{"compound": "Ge1 O8 Sn3", "space_group": "No. 71", "method": "HSE06", "calculated E_g [eV]": 2.57}
{"compound": "monoclinic Tm₂(CN₂)₃", "method": "HSE06", "remark": "4f levels left out", "calculated E_g [eV]": 3.57}
{"compound": "Ca11 Cr1 O16 Sr4", "space_group": "No. 139", "method": "r2SCAN0", "calculated E_g [eV]": 4.20}
{"compound": "Be8 Cd7 O16 Sn1", "space_group": "No. 82", "method": "r2SCANh", "calculated E_g [eV]": 1.23}
{"compound": "Ag2 Mg1 Se4 Si1", "space_group": "No. 31", "method": "r2SCAN+rVV10", "calculated E_g [eV]": 1.39}
{"compound": "O4 Sr2 Ti1", "space_group": "No. 55", "method": "HSE06", "calculated E_g [eV]": 4.27, "expt.": "O4 Sr2 Ti1 (I4/mmm): band gap = 3.52 eV (powder, 295 K, diffuse reflectance)"}
{"compound": "F1 O12 Pb5 Ta3", "space_group": "No. 176", "method": "r²SCAN", "calculated E_g [eV]": 3.83}
{"compound": "O9 Sb2 Si3", "space_group": "No. 176", "method": "HSE06", "calculated E_g [eV]": 5.67}
{"compound": "Ag2 As1 O6 V1", "space_group": "No. 2", "method": "DD-r2SCANH with spin-orbit coupling", "calculated E_g [eV]": 3.44}
{"compound": "In7 La24 O48 Sc1", "space_group": "No. 8", "method": "r2SCANh", "calculated E_g [eV]": 4.21}
{"compound": "Cd7 Cu16 Pb1 S32 Si8", "space_group": "No. 8", "method": "HSE06", "calculated E_g [eV]": 2.44}
{"compound": "Sr3Cu2Sc2O5S2", "space_group": "I4/mmm", "method": "DD-r2SCANH with spin-orbit coupling", "calculated E_g [eV]": 3.75, "expt.": "optical gap = 3.1 eV (at an unstated temperature)"}
{"compound": "Tl2Cu2SnS4", "space_group": "Ibam", "method": "HSE06", "calculated E_g [eV]": 0.99, "expt.": "band gap = 1.4 eV (powder)"}
{"compound": "Al4 Bi2 Ge2 Mn13 O28", "space_group": "No. 12", "method": "r2SCAN+U", "calculated E_g [eV]": 0.57}
{"compound": "O48 Sb1 Sr8 Ta15", "space_group": "No. 1", "method": "r2SCANh", "calculated E_g [eV]": 4.73}
{"compound": "Au1 Ca2 Pd3", "space_group": "No. 166", "method": "r²SCAN", "calculated E_g [eV]": 0.00}
{"compound": "Cs1 Mg1 Tb1 Te3", "space_group": "No. 63", "system": "start: r²SCAN", "method": "GW (G₀W₀@r2SCAN)", "remark": "4f levels left out", "calculated E_g [eV]": 3.12}
{"compound": "Mg3CdS4", "space_group": "Cmmm", "method": "HSE06", "calculated E_g [eV]": 2.67}
{"compound": "wolframite InNbO₄", "method": "HSE06", "calculated E_g [eV]": 4.86}
{"compound": "O6 Ti1 Zr2", "space_group": "No. 136", "method": "DD-r2SCANH with spin-orbit coupling", "calculated E_g [eV]": 4.68}
{"compound": "Cd1 Mg1 Te2", "space_group": "No. 115", "method": "G0W0 with spin-orbit coupling", "calculated E_g [eV]": 2.59}
{"compound": "Ag1 Cs2 F12 In3", "space_group": "No. 166", "method": "HSE06", "calculated E_g [eV]": 4.00}
{"compound": "Dy4 Se7", "space_group": "No. 115", "method": "HSE06", "remark": "4f levels left out", "calculated E_g [eV]": 0.00}
{"compound": "Ba1 O2 Tl2", "space_group": "No. 166", "method": "DD-r2SCANH with spin-orbit coupling", "calculated E_g [eV]": 2.67}